According to r²SCAN, MgSO4 (Cmcm) has a Mg-site Vzz of -1.56 ×10²¹ V/m², a η of the EFG at Mg of 0.30, an unsigned quadrupole coupling constant (QCC) of Mg of 7.51 MHz, a highest NQR transition frequency for Mg of 2.21 MHz, a S-site Vzz of 0.92 ×10²¹ V/m² and a η of the EFG at S of 0.80. In experiments on it, the field gradient asymmetry is 0.91 (for S, by solid-state NMR).
According to r2SCAN+U, Li₂MnFe(BO₃)₂ (Cc) has a largest sphere-integrated spin magnetic moment of 4.12 μB and a ΔE (lowest non-altermagnetic order minus lowest altermagnetic order) of -4.4 meV per magnetic atom.
According to r2SCAN+U, RaW(PO₄)₂ (C2/m) has a me* (DOS) of 11 mₑ, an effective conduction band density of states (300 K) of 9.7e+20 cm^-3, an energy difference from the first conduction band to the next with the same spin of 0.98 eV, a mh* of 9.3 mₑ, a valence-band density-of-states effective mass of 6.9 mₑ and an effective DOS Nv (T = 300 K) of 4.5e+20 cm^-3.
According to r²SCAN, ScMnRu₂C (scandium manganese ruthenium carbide) (P4/mmm) has a bulk elastic modulus of 206 GPa.
According to r²SCAN, Ti₂Ta₂VB₆ (titanium tantalum vanadium boride) (Cmmm) has a Re(ε) at 633 nm of 1.6 and an imaginary part of the relative permittivity at 633 nm of 19.
According to HSE, Y5BS4 (I4/m) has a computed VBM–CBM gap of 0.00 eV.
At the r²SCAN level, MgPt2Zn2Ga2 (R-3m) shows an imaginary part of the interband dielectric function at 0.5 eV of 40, an imaginary part of the interband dielectric function at 0.75 eV of 55, an imaginary part of the interband dielectric function at 1 eV of 38, an imaginary part of the interband dielectric function at 1.25 eV of 26, an imaginary part of the interband dielectric function at 1.5 eV of 18 and an imaginary part of the interband dielectric function at 2 eV of 7.8.
According to r²SCAN, Ti6MoPd (I4/mmm) has a Ti 3d partial density of states at the Fermi level per eV per Ti atom of 1.10, a Mo 4d partial density of states at the Fermi level per eV per Mo atom of 0.60 and a Pd 4d partial density of states at the Fermi level per eV per Pd atom of 0.25.